{"formula": "NiPt", "sg": "P-6m2", "xc": "AM05", "magnetic moment [μB per atom]": 0.5, "lab value": "Ni0.5Pt0.5 (alloy, Fm-3m): saturation moment per atom = 0.22 μB (average moment per atom)"}
{"formula": "NiCuZn2", "sg": "Pmmm", "case": "(110) surface, 8.3 Å film", "xc": "GGA-PBEsol", "remark": "doubtful", "density of states within about 0.2 eV of the Fermi level [states/eV per atom]": 0.408}